Within RPBE, SnSi2Ge3 in I-4m2 is found to have a calculated lowest direct bandgap of 0.359 eV.

Within PBE, the fluorite cadmium fluoride(111) surface in Fm-3m (d_slab = 12.7 Å) is found to have a calculated lowest direct bandgap of 3.363 eV. In the lab, bulk CdF2 (Fm-3m) shows a smallest direct gap of 8.4 eV.

Within HSE06@PBE, a (010)-oriented surface of HfZrO₄ (HZO) in Pc (d_slab = 10.1 Å) is found to have a calculated lowest direct bandgap of 5.304 eV.

Within HSEsol, the CuBiSeO(100) surface in P4/nmm (d_slab = 7.9 Å) is found to have a calculated lowest direct bandgap of 1.216 eV.

Within r²SCAN, the (110) surface of Pb4TeSSe2 in P4mm (6.1 Å film) is found to have a calculated lowest direct bandgap of 1.350 eV.

wurtzite MgSe in P63mc was studied in HSE06@PBE, where its calculated lowest direct bandgap equals 3.566 eV. In experiments on MgSe (zincblende, F-43m), the band gap is 4.0 eV.

A two-dimensional (2D) nanosheet of InAgCl₄ in C2/m (1L) was studied in PBE+D3(BJ), where its calculated lowest direct bandgap equals 2.036 eV.

Within HSE06, the Al₃As₂Sb(100) surface in Imm2 (d_slab = 4.1 Å) is found to have a calculated lowest direct bandgap of 2.573 eV.